DFT results

When Au2PtMg3 (P4/mmm) is calculated with r2SCAN, the near-Fermi-level density of states (DOS, window half-width ≈ 0.2 eV) is 0.280 states/eV per atom, the Drude plasma energy ħω_p averaged over directions is 7.681 eV, the in-plane Drude plasma frequency is 7.960 eV, the Drude plasma energy ħω_p along the c axis is 7.089 eV, the direction-averaged ρλ is 9.867 10⁻¹⁶ Ω m² and the product of resistivity and electron mean free path in the ab plane is 8.988 10⁻¹⁶ Ω m². We ran PBEsol on CoGdSi3 (Fmm2) and found that its length of lattice vector a is 5.696 Å, its lattice parameter b is 5.702 Å, its c-axis lattice parameter is 9.458 Å, its D_calc is 6.497 g/cm³, its average distance from each atom to its closest neighbor is 2.355 Å and its average nearest-neighbor distance for silicon atoms is 2.217 Å. When NaGeCl3 (R3c) (biaxially strained by +1.5% in the (0001) plane) is calculated with r2SCAN (remark: without LO-TO splitting), the maximum zone-center phonon frequency (no LO-TO splitting) is 310 cm^-1. When Ni3CoSi8 (Cmmm) is calculated with SOGGA, the formation energy is -0.58 eV/atom. When ordered Mo0.5W0.5V2 (F-43m) is calculated with HSE06, the calculated E_gap is 0.00 eV. When beta-TeO3 (biaxially strained by -4.5% in the (11-20) plane) is calculated with r2SCAN, the strain along the (11-20) plane normal is 1.609 %. We ran AM05 on MgNaCsSe2 (I-4m2) and found that its absorption edge at α = 10 μm⁻¹ is 3.334 eV, its reflectivity at 589 nm is 16.76 %, its real part of the complex refractive index at 589 nm is 2.386, its imaginary part of the refractive index at 589 nm is 0.001, its real part of the complex refractive index at 193 nm is 1.851 and its imaginary part of the refractive index at 193 nm is 1.609. We ran SevenNet-l3i5 (machine-learned potential) on IrKTe2 (P-3m1) and found that its formation energy is -0.54 eV/atom. When nine-layer rhombohedral RuBaO3 (uniaxial ε_[11-20] = -3.6%, ε_⊥ = 0) is calculated with HSE06, the calculated E_gap is 0.00 eV. We ran EAM (force field) on AgPtMo2 (Pmm2) and found that its bulk modulus K is 139 GPa. When TiSi3C4 (P3m1) is calculated with HSE06, the calculated smallest direct gap is 2.183 eV. We ran PBEsol on NiAgTe2 (R-3m) and found that its cell volume per atom is 20.7 Å³ per atom. When Sn4NiPd (P4/mmm) (at the lattice parameters of PdAuSn4) is calculated with PBEsol, the near-Fermi-level density of states (DOS, window half-width ≈ 0.2 eV) is 0.509 states/eV per atom, the Drude plasma energy ħω_p averaged over directions is 5.856 eV, the in-plane Drude plasma frequency is 6.136 eV, the Drude plasma energy ħω_p along the c axis is 5.251 eV, the direction-averaged ρλ is 12.03 10⁻¹⁶ Ω m² and the product of resistivity and electron mean free path in the ab plane is 10.99 10⁻¹⁶ Ω m². We ran r2SCAN+D3(BJ) on TiZrP2O (C2/m) and found that its calculated E_gap is 0.00 eV. When Mg3HgS4 (P-43m) is calculated with r2SCAN (remark: without LO-TO splitting), the maximum zone-center phonon frequency (no LO-TO splitting) is 345 cm^-1. When quaternary Heusler CrFeCoGa (F-43m) is calculated with r2SCAN (remark: doubtful: the cells may be in different spin or electronic states, so their differences needn't come from the stated change), the lowest optical-branch frequency at the BZ center (negative for an imaginary mode) is 204.9 cm^-1. We ran SevenNet-l3i5 (machine-learned potential) on In2Sb (P63/mmc) and found that its cell volume per atom is 28.2 Å³ per atom. We ran MS-PBEl on Cu2BeSiSe4 (I-42m) and found that its calculated smallest direct gap is 1.012 eV. We ran B3PW91 on LuCuO2 (R-3m) (-1% biaxial strain in the (10-10) plane) and found that its calculated E_gap is 4.33 eV. When AlNi2Sc (P63/mmc) is calculated with MACE-MPA-0 (machine-learned potential), the G_H is 54.12 GPa, the E_VRH is 140.6 GPa, the stiffness matrix element C11 is 202.3 GPa, the stiffness matrix element C12 is 85.90 GPa, the stiffness matrix element C13 is 78.19 GPa and the stiffness matrix element C33 is 164.8 GPa. We ran PBEsol on CoZr3 (Cmcm) (shear strain of +0.75% between the [010] and [001] directions) (remark: without LO-TO splitting) and found that its maximum zone-center phonon frequency (no LO-TO splitting) is 220 cm^-1. When ordered In1.25Ga0.25Al0.5O3 (P1) is calculated with HSE06, the average distance from Ga to its 6 nearest neighbors is 2.052 Å. We ran r2SCAN on RhV2C (R-3m) and found that its ρ_ab (phonon-limited, 300 K) is 18.98 μΩ cm, its ρ_ph(300 K) along c is 74.75 μΩ cm, its electron-phonon coupling parameter is 0.660 and its electronic mean free path at T = 300 K is 3.458 nm. When Ru2LaMgGe2 (P4mm) is calculated with PBEsol, the bulk modulus K is 96 GPa. When NbTaAl6 (C2/m) is calculated with r2SCAN, the mean Nb-site bond distance (CN = 12) is 2.818 Å. As measured, unstrained HfN (Fm-3m) has a volume of 11.53 Å³/atom (diffraction). We ran PET-OMat-S (machine-learned potential) on rocksalt HfN (biaxially strained by -1% in the (111) plane) and found that its cell volume per atom is 11.5 Å³ per atom. We ran PET-OMat-S (machine-learned potential) on Bi2Pt2Pd (R-3m) (remark: without LO-TO splitting) and found that its maximum zone-center phonon frequency (no LO-TO splitting) is 149 cm^-1. When AgTa (P4/mmm) is calculated with PBEsol, the formation energy is 0.33 eV/atom. We ran PET-OMat-S+D3(BJ) (machine-learned potential) on GaAl3AsSb3 (R3m) (-1.5% uniaxial strain along [1-100]) and found that its lowest optical-branch frequency at the BZ center (negative for an imaginary mode) is 36.06 cm^-1. In experiments on SnO2 (P42/mnm), the volume is 11.92 Å³/atom (diffraction). We ran AM05 on SnO2 (Pmn21) (remark: doubtful: it relaxed to a cell whose proportions differ from the given one's by over 8%) and found that its cell volume per atom is 11.2 Å³ per atom. When ordered Rb2NaAs0.5P0.5 (P-6m2) is calculated with PET-OMat-S+D3(BJ) (machine-learned potential), the stiffness matrix element C44 is 10.08 GPa, the Poisson's ratio (Voigt–Reuss–Hill average) is 0.236, the polycrystalline longitudinal elastic wave velocity v_l is 3.014 km s⁻¹, the polycrystalline shear wave velocity is 1.772 km s⁻¹ and the Θ_D (elastic) is 180.6 K. We ran OFR2 on CdBa3N2O (P4/mmm) (remark: doubtful: it includes the strain energy of another functional's geometry) and found that its formation energy is -1.09 eV/atom.